Formula  Space group  System  Theory  Remark  Highest optical phonon frequency at Γ [1/cm]  measured
tetragonal BaGa2  P4/nmm  -  PET-OMAD-S (machine-learned potential)  without LO-TO splitting  167  -
B2 MgAg  Pm-3m  -  r2SCAN  without LO-TO splitting  206  -
cubic KLiCrCl6  F-43m  -  SevenNet-l3i5 (machine-learned potential)  without LO-TO splitting  334  -
Ba2PSbO6  Fm-3m  -  r2SCAN  without LO-TO splitting  695  -
cubic Ba2AlTaO6  Fm-3m  -  vdW-DF-C09  without LO-TO splitting  781  -
rhombohedral GeSi4  R3m  -  PBEsol  without LO-TO splitting  495  -
Heusler TiCo2Mn  -  -  PBE  without LO-TO splitting  253  -
CdI2-type PtSe2  -  at a pressure of 1 GPa  PBE+D3(BJ)  without LO-TO splitting  218  -
tetragonal Ba2ZrTiO6  P4mm  -1.5% (001) biaxial strain  PBEsol  without LO-TO splitting  802  -
LiAsBr4  R-3m  -  vdW-DF-C09  without LO-TO splitting  272  -
MoS2  -  sheet, +1% biaxial strain in its plane  PBE  without LO-TO splitting  453  -
monoclinic Cd8S2Se3Te3  Pm  -  PET-MAD-S 1.6 (machine-learned potential)  without LO-TO splitting  263  -
omega-Ta  P6/mmm  -  PBEsol  without LO-TO splitting  151  -
orthorhombic TiTaNbAl9  Fmm2  -  SevenNet-0 (machine-learned potential)  without LO-TO splitting  330  -
orthorhombic PtAgCuAl  Pmmm  -  PET-MAD-S 1.6 (machine-learned potential)  without LO-TO splitting  245  -
orthorhombic TiSi  Cmmm  +4.5% (001) biaxial strain  PET-OMat-S (machine-learned potential)  without LO-TO splitting  354  -
orthorhombic AgAu2  Immm  -1.5% (001) biaxial strain  EAM (force field)  without LO-TO splitting  144  -
Sb2O2BrI  P4mm  -  PBE+D3  without LO-TO splitting  445  -
orthorhombic InAlAsSb  Pmm2  -  PBEsol  without LO-TO splitting  323  -
Ge2ZrTiO6  Pmm2  -  MACE-MPA-0 (machine-learned potential)  without LO-TO splitting  815  -
cubic CdZn3S4  P-43m  -  PBEsol  without LO-TO splitting  319  -
rhombohedral CdSnBr6  R3  -  PET-OMAD-S+D3(BJ) (machine-learned potential)  without LO-TO splitting  215  -
SnZn3O4  Cm  -  MACE-MPA-0 (machine-learned potential)  without LO-TO splitting  486  -
orthorhombic Sc3AlN4  Cmmm  -  CHGNet 0.3.0 (machine-learned potential)  without LO-TO splitting  618  -
RuPdZnPb  P4mm  -  PBEsol  without LO-TO splitting  186  -
trigonal Si3P4  P31c  -  PBEsol  without LO-TO splitting  523  Si3P4 (P-43m): highest zone-centre phonon = 494 cm⁻¹ (nanostructure, infrared absorption)
Sc2Sb2SeS3Te2  -  free-standing 2D crystal  PET-OMat-S (machine-learned potential)  without LO-TO splitting  293  -
cubic Ba2SrSO6  Fm-3m  -  PET-MAD-S 1.6 (machine-learned potential)  without LO-TO splitting  756  -
trigonal K2Sb2Al2O7  P-3m1  applied [1-100]–[0001] shear of +3.6%  r²SCAN+D3(BJ)-ATM  without LO-TO splitting  1012  -
rhombohedral Al4HfZrC5  R3m  -  PET-MAD-S 1.6 (machine-learned potential)  without LO-TO splitting  844  -
rhombohedral AgAuAl  R3m  -  EAM (force field)  doubtful: it relaxed to a cell whose proportions differ from the given one's by over 8%; without LO-TO splitting  225  -
trigonal GaAlP2  P3m1  -  GFN1-xTB (tight binding)  without LO-TO splitting  393  -